Calculated properties

When tetragonal Hf2Ni2Sn [P4/mbm, #127] (ε_[100] = +2.25%, uniaxial) is calculated with PET-MAD-S 1.6 (machine-learned potential), the energy difference ΔE with respect to the unstrained lattice is 3.278 meV/atom and the uniaxial normal stress (compression negative) is 2.776 GPa.
When rhombohedral Sc2O3 [R-3c, #167] (ε_[1-100] = -3%, uniaxial) is calculated with PBEsol, the mean atomic volume is 11.4 Å³/atom. Experimentally, unstrained Sc2O3 (Ia-3) has a volume of 11.89 Å³/atom (296 K, diffraction).
We ran LDA on hexagonal EuGe2 [P6/mmm, #191] and found that its total magnetic moment per atom is 2.28 μ_B/atom.
We ran PBE on orthorhombic Au3Cu4 [Imm2, #44] ((001) biaxial strain, ε = -1%) and found that its density of electronic states g(E) within roughly 0.2 eV on either side of the Fermi level is 0.272 states/eV per atom.
When monoclinic TiS3 [P2_1/m, #11] ((001) biaxial strain, ε = +0.75%) is calculated with GFN1-xTB (tight binding), the mean atomic volume is 16.4 Å³/atom. In experiments on unstrained TiS3 (P21/m), the volume is 18.12 Å³/atom (293 K, diffraction).
When cubic TiMo [Pm-3m, #221] is calculated with MS2, the density of electronic states g(E) within roughly 0.2 eV on either side of the Fermi level is 1.790 states/eV per atom and the avg. Fermi velocity vF is 4.051 10⁵ m/s.
When rhombohedral ordered ZnSn0.5Ge0.5O3 [R3, #146] ((0001) biaxial strain, ε = -0.75%) is calculated with PBE, the average electron effective mass is 0.19 m_e.
When Ce2ZrSe6 [P-3m1] is calculated with PBEsol (remark: without LO-TO splitting), the highest optical phonon frequency at Γ is 205 cm^-1.
We ran PBE on wurtzite GaN [P63mc] (+1.5% biaxial strain in the (0001) plane) and found that its softest optical mode frequency at q = 0 (negative if unstable) is 137.4 cm^-1, its average electronic part of the relative permittivity is 6.163 and its long-wavelength index of refraction (isotropic average) is 2.483. In the lab, unstrained GaN (P63mc) shows an electronic permittivity of 5.35. In the lab, unstrained GaN (wurtzite, P63mc) shows a refractive index of 2.3 (infrared).
When orthorhombic Li2SiO3 [Cmc2_1, #36] is calculated with PBEsol, the mean atomic volume is 9.8 Å³/atom. In the lab, it shows a volume of 9.84 Å³/atom (diffraction).
When trigonal CdCuS2 [P3m1, #156] is calculated with PBE+D3 (remark: doubtful: it includes the strain energy of another functional's geometry), the E_form is -0.39 eV atom⁻¹.
We ran AM05 on rhombohedral SnGeSi12 [R3m, #160] and found that its mean atomic volume is 21.4 Å³/atom.